Calculated properties

Co2MnPd (P4/nmm) | PBEsol | density of states within about 0.2 eV of the Fermi level: 1.318 states/eV per atom | spin polarisation near the Fermi level: 0.08 % | largest spin moment on one atom: 2.422 μB | orbital moment of the most magnetic element: 0.011 μB | shear modulus (Hill average): 89.14 GPa | Young's modulus (Hill average): 231.4 GPa
ZrNiCuSi2 (I-4m2) | r²SCAN | density of states within about 0.2 eV of the Fermi level: 0.261 states/eV per atom | shear modulus (Hill average): 93.26 GPa | Young's modulus (Hill average): 236.8 GPa | elastic constant C11: 269.4 GPa | elastic constant C12: 106.4 GPa | elastic constant C13: 126.6 GPa
Pt3Cu4 (R3m) | PBEsol | volume: 13 Å³/atom
NpCo2 (Fd-3m) | r²SCAN (remark: doubtful) | net moment: 0.7 μB/atom
Cr4ZrSe8 (P-3m1), +0.75% biaxial strain in the (0001) plane | HSE06 | largest spin moment on one atom: 3.069 μB
CrAl (Fd-3m) | PBEsol+SOC | calculated smallest direct gap: 0.642 eV
Rb2Se5 (C2/m) | PBEsol | bulk modulus: 18 GPa
PtCo3Al4 (P4/mmm) | r2SCAN+rVV10 | energy of formation: -0.7 eV/atom
Sn5SSe5Te4 (P3m1), -1% biaxial strain parallel to (0001) | rev-vdW-DF2 | volume: 28 Å³/atom
CoGaAl2 (Cmcm), -3% biaxial strain parallel to (010), zero out-of-plane strain | HSE06 | calculated band gap: 0.0 eV
BaSrO2 (P4/mmm) | HISS | elastic constant C33: 159.2 GPa | elastic constant C44: 46.11 GPa | Poisson's ratio (Hill average): 0.268 | longitudinal speed of sound in a polycrystal: 5.226 km/s | transverse speed of sound in a polycrystal: 2.944 km/s | elastic Debye temperature: 364.8 K
Ga4Al2As3Sb3 (P3m1), +1.5% biaxial strain parallel to (0001) | N12-SX | calculated smallest direct gap: 0.310 eV
C10H5ClO3 (P-1) | HSE06+D3 | calculated smallest direct gap: 4.056 eV
cubic silver orthophosphate, +2.25% biaxial strain parallel to (001) | BEEF-vdW | volume: 15 Å³/atom; vs experimental value: unstrained Ag3PO4 (P-43n): volume = 13.68 Å³/atom (diffraction)
Ta4Ga3Al (Pmm2) | v2-sregTM | density of states within about 0.2 eV of the Fermi level: 0.236 states/eV per atom
Ni3Ge4 (R-3m), at the lattice parameters of Ir3Ge4 | PBEsol | density of states within about 0.2 eV of the Fermi level: 0.529 states/eV per atom